ordered Mg₀.₂₅Zn₀.₇₅O in Pmn2₁, #31; r2SCAN; axial thermal expansivity (1/a)(da/dT) at 300 K: 5.7 ×10⁻⁶ K⁻¹; coefficient of linear thermal expansion (CLTE) parallel to b at 300 K: 5.0 ×10⁻⁶ K⁻¹; lattice thermal expansion coefficient (1/c)(dc/dT) at 300 K: 2.4 ×10⁻⁶ K⁻¹
β-molybdenum diboride; r2SCAN; axial thermal expansivity (1/a)(da/dT) at 300 K: 4.1 ×10⁻⁶ K⁻¹; coefficient of linear thermal expansion (CLTE) parallel to b at 300 K: 4.1 ×10⁻⁶ K⁻¹; lattice thermal expansion coefficient (1/c)(dc/dT) at 300 K: 6.2 ×10⁻⁶ K⁻¹ [lab value: linear thermal expansion coefficient = 5.8 10⁻⁶/K (in the basal plane, 300 K, high-temperature X-ray powder diffraction), linear thermal expansion coefficient = 6.8 10⁻⁶/K (powder, along c, 300 K, high-temperature X-ray diffraction)]
WRu₃ intermetallic in P6̄m2, #187; r2SCAN; axial thermal expansivity (1/a)(da/dT) at 300 K: 6.3 ×10⁻⁶ K⁻¹; coefficient of linear thermal expansion (CLTE) parallel to b at 300 K: 6.3 ×10⁻⁶ K⁻¹; lattice thermal expansion coefficient (1/c)(dc/dT) at 300 K: 8.0 ×10⁻⁶ K⁻¹
D8m pentamolybdenum trisilicide; r2SCAN; axial thermal expansivity (1/a)(da/dT) at 300 K: 5.3 ×10⁻⁶ K⁻¹; coefficient of linear thermal expansion (CLTE) parallel to b at 300 K: 5.3 ×10⁻⁶ K⁻¹; lattice thermal expansion coefficient (1/c)(dc/dT) at 300 K: 9.4 ×10⁻⁶ K⁻¹ [lab value: linear thermal expansion coefficient = 6.7 10⁻⁶/K, linear thermal expansion coefficient = 13.7 10⁻⁶/K (W5Si3 type, powder, along c, 293 to 773 K, high-temperature XRD)]
zirconium iron phosphide ZrFeP in Pnma, #62; r2SCAN; axial thermal expansivity (1/a)(da/dT) at 300 K: 7.6 ×10⁻⁶ K⁻¹; coefficient of linear thermal expansion (CLTE) parallel to b at 300 K: 14.5 ×10⁻⁶ K⁻¹; lattice thermal expansion coefficient (1/c)(dc/dT) at 300 K: 3.3 ×10⁻⁶ K⁻¹
kyawthuite (bismuth antimonate) in C2/c, #15; r2SCAN; axial thermal expansivity (1/a)(da/dT) at 300 K: 5.3 ×10⁻⁶ K⁻¹; coefficient of linear thermal expansion (CLTE) parallel to b at 300 K: 5.1 ×10⁻⁶ K⁻¹; lattice thermal expansion coefficient (1/c)(dc/dT) at 300 K: 12.5 ×10⁻⁶ K⁻¹
BaTeS₃ in Pnma, #62; r2SCAN+rVV10; axial thermal expansivity (1/a)(da/dT) at 300 K: 30.0 ×10⁻⁶ K⁻¹; coefficient of linear thermal expansion (CLTE) parallel to b at 300 K: 17.5 ×10⁻⁶ K⁻¹; lattice thermal expansion coefficient (1/c)(dc/dT) at 300 K: 13.0 ×10⁻⁶ K⁻¹
beta-TaON in P21/c; r2SCAN; axial thermal expansivity (1/a)(da/dT) at 300 K: 4.2 ×10⁻⁶ K⁻¹; coefficient of linear thermal expansion (CLTE) parallel to b at 300 K: 4.0 ×10⁻⁶ K⁻¹; lattice thermal expansion coefficient (1/c)(dc/dT) at 300 K: 4.5 ×10⁻⁶ K⁻¹
β-cobaltous sulfate; r2SCAN+U; axial thermal expansivity (1/a)(da/dT) at 300 K: 2.2 ×10⁻⁶ K⁻¹; coefficient of linear thermal expansion (CLTE) parallel to b at 300 K: 26.0 ×10⁻⁶ K⁻¹; lattice thermal expansion coefficient (1/c)(dc/dT) at 300 K: 8.9 ×10⁻⁶ K⁻¹
Sc₄GeTe₃ in Cmmm, #65; r2SCAN; axial thermal expansivity (1/a)(da/dT) at 300 K: 12.2 ×10⁻⁶ K⁻¹; coefficient of linear thermal expansion (CLTE) parallel to b at 300 K: 13.2 ×10⁻⁶ K⁻¹; lattice thermal expansion coefficient (1/c)(dc/dT) at 300 K: 12.5 ×10⁻⁶ K⁻¹
calcium manganese oxide Ca₂Mn₃O₈ in C2/m, #12; r2SCAN+U; axial thermal expansivity (1/a)(da/dT) at 300 K: 7.6 ×10⁻⁶ K⁻¹; coefficient of linear thermal expansion (CLTE) parallel to b at 300 K: 8.0 ×10⁻⁶ K⁻¹; lattice thermal expansion coefficient (1/c)(dc/dT) at 300 K: 5.7 ×10⁻⁶ K⁻¹
Ti₅Al₂C₃ MAX phase; r2SCAN; axial thermal expansivity (1/a)(da/dT) at 300 K: 6.8 ×10⁻⁶ K⁻¹; coefficient of linear thermal expansion (CLTE) parallel to b at 300 K: 6.8 ×10⁻⁶ K⁻¹; lattice thermal expansion coefficient (1/c)(dc/dT) at 300 K: 6.2 ×10⁻⁶ K⁻¹
molybdenum gallium carbide Mo₂Ga₂C in P6₃/mmc, #194; r2SCAN; axial thermal expansivity (1/a)(da/dT) at 300 K: 8.8 ×10⁻⁶ K⁻¹; coefficient of linear thermal expansion (CLTE) parallel to b at 300 K: 8.8 ×10⁻⁶ K⁻¹; lattice thermal expansion coefficient (1/c)(dc/dT) at 300 K: 5.6 ×10⁻⁶ K⁻¹
Ho₂Cu₂In intermetallic in P4/mbm, #127; r2SCAN; axial thermal expansivity (1/a)(da/dT) at 300 K: 12.5 ×10⁻⁶ K⁻¹; coefficient of linear thermal expansion (CLTE) parallel to b at 300 K: 12.5 ×10⁻⁶ K⁻¹; lattice thermal expansion coefficient (1/c)(dc/dT) at 300 K: 15.4 ×10⁻⁶ K⁻¹
AlB2-type CrB2 in P6/mmm; r2SCAN; axial thermal expansivity (1/a)(da/dT) at 300 K: 4.7 ×10⁻⁶ K⁻¹; coefficient of linear thermal expansion (CLTE) parallel to b at 300 K: 4.7 ×10⁻⁶ K⁻¹; lattice thermal expansion coefficient (1/c)(dc/dT) at 300 K: 10.7 ×10⁻⁶ K⁻¹ [lab value: linear thermal expansion coefficient = 9.66 10⁻⁶/K (in the basal plane, 300 to 1073 K, push-rod dilatometry), linear thermal expansion coefficient = 8.81 10⁻⁶/K (along c, 300 to 1073 K, push-rod dilatometry)]
B33 HfPt in Cmcm; r2SCAN; axial thermal expansivity (1/a)(da/dT) at 300 K: 14.0 ×10⁻⁶ K⁻¹; coefficient of linear thermal expansion (CLTE) parallel to b at 300 K: 1.1 ×10⁻⁶ K⁻¹; lattice thermal expansion coefficient (1/c)(dc/dT) at 300 K: 8.6 ×10⁻⁶ K⁻¹
titanium copper antimonide Ti₅CuSb₂ in I4/mcm, #140; r2SCAN; axial thermal expansivity (1/a)(da/dT) at 300 K: 11.3 ×10⁻⁶ K⁻¹; coefficient of linear thermal expansion (CLTE) parallel to b at 300 K: 11.3 ×10⁻⁶ K⁻¹; lattice thermal expansion coefficient (1/c)(dc/dT) at 300 K: 12.3 ×10⁻⁶ K⁻¹
BaMgGe in P4/nmm; r2SCAN; axial thermal expansivity (1/a)(da/dT) at 300 K: 17.4 ×10⁻⁶ K⁻¹; coefficient of linear thermal expansion (CLTE) parallel to b at 300 K: 17.4 ×10⁻⁶ K⁻¹; lattice thermal expansion coefficient (1/c)(dc/dT) at 300 K: 14.3 ×10⁻⁶ K⁻¹
C54 titanium disilicide; r2SCAN; axial thermal expansivity (1/a)(da/dT) at 300 K: 9.7 ×10⁻⁶ K⁻¹; coefficient of linear thermal expansion (CLTE) parallel to b at 300 K: 11.0 ×10⁻⁶ K⁻¹; lattice thermal expansion coefficient (1/c)(dc/dT) at 300 K: 8.0 ×10⁻⁶ K⁻¹ [lab value: linear thermal expansion coefficient = 10.5 10⁻⁶/K (293 to 1343 K), linear thermal expansion coefficient = 10.4 10⁻⁶/K (orthorhombic)]
BaPd in Cmcm; r2SCAN; axial thermal expansivity (1/a)(da/dT) at 300 K: 9.2 ×10⁻⁶ K⁻¹; coefficient of linear thermal expansion (CLTE) parallel to b at 300 K: 15.2 ×10⁻⁶ K⁻¹; lattice thermal expansion coefficient (1/c)(dc/dT) at 300 K: 27.0 ×10⁻⁶ K⁻¹
chalcopyrite CdSnP2 in I-42d; r2SCAN+rVV10; axial thermal expansivity (1/a)(da/dT) at 300 K: 5.3 ×10⁻⁶ K⁻¹; coefficient of linear thermal expansion (CLTE) parallel to b at 300 K: 5.3 ×10⁻⁶ K⁻¹; lattice thermal expansion coefficient (1/c)(dc/dT) at 300 K: 3.2 ×10⁻⁶ K⁻¹
rhombohedral diindium trioxide; r2SCAN; axial thermal expansivity (1/a)(da/dT) at 300 K: 5.7 ×10⁻⁶ K⁻¹; coefficient of linear thermal expansion (CLTE) parallel to b at 300 K: 5.7 ×10⁻⁶ K⁻¹; lattice thermal expansion coefficient (1/c)(dc/dT) at 300 K: 7.3 ×10⁻⁶ K⁻¹ [lab value: In2O3 (Ia-3): linear thermal expansion coefficient = 7.2 10⁻⁶/K (300 to 1273 K), linear thermal expansion coefficient = 6.9 10⁻⁶/K (293 K)]
alpha-titanium carbosilicide; r2SCAN; axial thermal expansivity (1/a)(da/dT) at 300 K: 6.8 ×10⁻⁶ K⁻¹; coefficient of linear thermal expansion (CLTE) parallel to b at 300 K: 6.8 ×10⁻⁶ K⁻¹; lattice thermal expansion coefficient (1/c)(dc/dT) at 300 K: 7.6 ×10⁻⁶ K⁻¹ [lab value: linear thermal expansion coefficient = 8.6 10⁻⁶/K (polycrystal, in the basal plane, 298 to 1273 K, high-temperature neutron diffraction), linear thermal expansion coefficient = 10 10⁻⁶/K (powder, along c, 298 to 1073 K, high-temperature X-ray diffraction)]
delta-Ni₂Al₃ in P3̄m1, #164; r2SCAN; axial thermal expansivity (1/a)(da/dT) at 300 K: 10.6 ×10⁻⁶ K⁻¹; coefficient of linear thermal expansion (CLTE) parallel to b at 300 K: 10.6 ×10⁻⁶ K⁻¹; lattice thermal expansion coefficient (1/c)(dc/dT) at 300 K: 8.0 ×10⁻⁶ K⁻¹
arsenopyrite-type RuSbS; r2SCAN; axial thermal expansivity (1/a)(da/dT) at 300 K: 6.8 ×10⁻⁶ K⁻¹; coefficient of linear thermal expansion (CLTE) parallel to b at 300 K: 7.3 ×10⁻⁶ K⁻¹; lattice thermal expansion coefficient (1/c)(dc/dT) at 300 K: 7.0 ×10⁻⁶ K⁻¹
C40 moly disilicide; r2SCAN; axial thermal expansivity (1/a)(da/dT) at 300 K: 8.2 ×10⁻⁶ K⁻¹; coefficient of linear thermal expansion (CLTE) parallel to b at 300 K: 8.2 ×10⁻⁶ K⁻¹; lattice thermal expansion coefficient (1/c)(dc/dT) at 300 K: 5.1 ×10⁻⁶ K⁻¹ [lab value: MoSi2 (I4/mmm): linear thermal expansion coefficient = 9.4 10⁻⁶/K (along c); MoSi2 (tetragonal, I4/mmm): linear thermal expansion coefficient = 8.25 10⁻⁶/K (in the basal plane, 293 to 1343 K)]
15R-carborundum; r2SCAN; axial thermal expansivity (1/a)(da/dT) at 300 K: 2.4 ×10⁻⁶ K⁻¹; coefficient of linear thermal expansion (CLTE) parallel to b at 300 K: 2.4 ×10⁻⁶ K⁻¹; lattice thermal expansion coefficient (1/c)(dc/dT) at 300 K: 2.5 ×10⁻⁶ K⁻¹ [lab value: SiC (hexagonal, P63mc): linear thermal expansion coefficient = 4.3 10⁻⁶/K (in the basal plane); SiC (α, P63mc): linear thermal expansion coefficient = 4.7 10⁻⁶/K (along c)]
gadolinium ruthenium oxide Gd₅Ru₂O₁₂ in C2/m, #12; r2SCAN; axial thermal expansivity (1/a)(da/dT) at 300 K: 5.8 ×10⁻⁶ K⁻¹; coefficient of linear thermal expansion (CLTE) parallel to b at 300 K: 8.4 ×10⁻⁶ K⁻¹; lattice thermal expansion coefficient (1/c)(dc/dT) at 300 K: 5.1 ×10⁻⁶ K⁻¹
Nb₁₀Si₆C in P3̄1m, #162; r2SCAN; axial thermal expansivity (1/a)(da/dT) at 300 K: 4.6 ×10⁻⁶ K⁻¹; coefficient of linear thermal expansion (CLTE) parallel to b at 300 K: 4.6 ×10⁻⁶ K⁻¹; lattice thermal expansion coefficient (1/c)(dc/dT) at 300 K: 9.6 ×10⁻⁶ K⁻¹
CoRu intermetallic in Pmma, #51; r2SCAN; axial thermal expansivity (1/a)(da/dT) at 300 K: 12.5 ×10⁻⁶ K⁻¹; coefficient of linear thermal expansion (CLTE) parallel to b at 300 K: 8.3 ×10⁻⁶ K⁻¹; lattice thermal expansion coefficient (1/c)(dc/dT) at 300 K: 10.1 ×10⁻⁶ K⁻¹
B27 titanium monosilicide; r2SCAN; axial thermal expansivity (1/a)(da/dT) at 300 K: 9.4 ×10⁻⁶ K⁻¹; coefficient of linear thermal expansion (CLTE) parallel to b at 300 K: 7.6 ×10⁻⁶ K⁻¹; lattice thermal expansion coefficient (1/c)(dc/dT) at 300 K: 6.7 ×10⁻⁶ K⁻¹ [lab value: linear thermal expansion coefficient = 8.82 10⁻⁶/K (orthorhombic)]
Ta₅Ga₃ intermetallic in I4/mcm, #140; r2SCAN; axial thermal expansivity (1/a)(da/dT) at 300 K: 6.2 ×10⁻⁶ K⁻¹; coefficient of linear thermal expansion (CLTE) parallel to b at 300 K: 6.2 ×10⁻⁶ K⁻¹; lattice thermal expansion coefficient (1/c)(dc/dT) at 300 K: 9.7 ×10⁻⁶ K⁻¹